First-principles data

Task: estimate the PBEsol result for 2-manganese tetraphosphide.
Answer: b-axis lattice constant 5.773 Å, unit cell dimension c 5.810 Å, angle between the b and c axes 107.38 deg, beta 115.89 deg and angle between the a and b axes 93.90 deg
Experimentally, it has a = 5.861, b = 5.104, c = 5.836 Å (diffraction, on the paper's own axes).

Q: What does r2SCAN give for orthorhombic ScSI (space group Pmmn)?
A: The b-axis lattice constant is 5.079 Å and the unit cell dimension c is 9.366 Å.

Q: What does PBEsol give for Hg2SO4 (space group P2/c)?
A: The b-axis lattice constant is 4.512 Å, the unit cell dimension c is 8.439 Å and the beta is 92.49 deg.
Experiment gives it a = 6.277, b = 4.429, c = 8.36 Å (single crystal, 295 K, single-crystal X-ray diffraction, on the paper's own axes).

Task: estimate the r2SCAN result for orthorhombic potassium ferrite (space group Pbca).
Answer: b-axis lattice constant 11.166 Å and unit cell dimension c 15.896 Å
Measurements on it find a = 5.577, b = 11.227, c = 15.89 Å (diffraction, on the paper's own axes).

Q: What does PBE give for orthorhombic bismuth zinc oxyborate (space group Pba2)?
A: The b-axis lattice constant is 11.134 Å and the unit cell dimension c is 4.954 Å.
In experiments on it, a = 10.823, b = 11.016, c = 4.884 Å (293 K, diffraction, on the paper's own axes).

Q: What does r2SCAN give for α-lithium iridate (space group C2/m)?
A: The b-axis lattice constant is 8.867 Å, the unit cell dimension c is 5.096 Å and the beta is 109.01 deg.
Experiment gives Li2IrO3 (C2/m) a = 5.17, b = 8.937, c = 5.123 Å (powder XRD, on the paper's own axes).

Task: estimate the r2SCAN result for orthorhombic cadmium stannate (space group Pbam).
Answer: b-axis lattice constant 9.940 Å
As measured, it has a = 5.546, b = 9.888, c = 3.193 Å (diffraction, on the paper's own axes).

Task: estimate the PBE result for β-NaFeO2-type zinc germanium nitride.
Answer: b-axis lattice constant 6.492 Å and unit cell dimension c 5.247 Å
In experiments on it, a = 5.467, b = 6.446, c = 5.191 Å (powder XRD, on the paper's own axes).

Task: estimate the PBEsol result for monoclinic WAl4 (space group Cm).
Answer: b-axis lattice constant 17.683 Å and beta 99.95 deg

Q: What does r2SCAN give for CsSmGeSe4 (space group P212121)?
A: The b-axis lattice constant is 7.145 Å and the unit cell dimension c is 18.551 Å.
Experiment gives it a = 6.707, b = 7.067, c = 18.334 Å (298 K, diffraction, on the paper's own axes).

Task: estimate the r2SCAN result for SrAl2O4 (space group P21).
Answer: b-axis lattice constant 8.809 Å, unit cell dimension c 8.447 Å and beta 93.52 deg
In experiments on it, a = 8.444, b = 8.822, c = 5.16 Å (298 K, powder diffraction, on the paper's own axes).

Task: estimate the PBE result for monoclinic Pb2VO2(SeO3)2Cl (space group P21).
Answer: b-axis lattice constant 5.370 Å, unit cell dimension c 11.012 Å and beta 112.49 deg
As measured, it has a = 8.333, b = 5.317, c = 10.71 Å (single crystal, 293 K, single-crystal X-ray diffraction, on the paper's own axes).

Q: What does PBEsol give for monoclinic Gd(NO3)(OH)2 (space group P21)?
A: The b-axis lattice constant is 3.699 Å and the unit cell dimension c is 7.675 Å.